First-principles data

| Crystal | Space group | System | Theory | Volume [Å³/atom] | experiment |
|---|---|---|---|---|---|
| Ag2SeTe | R-3m | - | PBE+D3 | 22.2 | - |
| GaInAsSb | Pmm2 | - | vdW-DF-C09 | 29.0 | - |
| Ca2TaHfO6 | P4/mmm | at 2.5 GPa | SevenNet-l3i5 (machine-learned potential) | 13.2 | - |
| AuPS4 | I-4 | - | DFT (PBE) | 24.0 | AuPS4 (P-1): volume 26.50 Å³/atom (diffraction) |
| B2 ZnAu | - | - | RPBE | 16.7 | volume 15.58 Å³/atom (diffraction) |
| lanthanum silver oxysulfide (LaAgOS) | P3m1 | -1.6% isotropic strain within the (0001) plane | PET-OMat-S (machine-learned potential) | 21.7 | unstrained LaAgOS (P4/nmm): volume 18.74 Å³/atom (diffraction) |
| tetragonal BaTiO3 | P4mm | +1% biaxial strain in the (110) plane | MACE-MPA-0+D3(BJ) (machine-learned potential) | 13.2 | unstrained BaTiO3 (P4mm): volume 12.86 Å³/atom (diffraction) |
| Bi3Ga2In | I-4m2 | - | PET-OMAD-S (machine-learned potential) | 33.7 | - |
| PbMgN2 | R-3m | - | WC | 12.8 | - |
| lithium nitrate (LiNO3) | R-3c | +1% uniaxial deformation along [11-20] | DFT (PBEsol) | 9.5 | - |
| ordered W0.5Mo0.5S0.75Se1.25 | P3m1 | -2% isotropic strain within the (0001) plane | MACE-MPA-0+D3(BJ) (machine-learned potential) | 19.0 | - |
| L11 PtCo | R-3m | - | DFT (PBEsol) | 13.1 | PtCo (P4/mmm): volume 13.34 Å³/atom (diffraction) |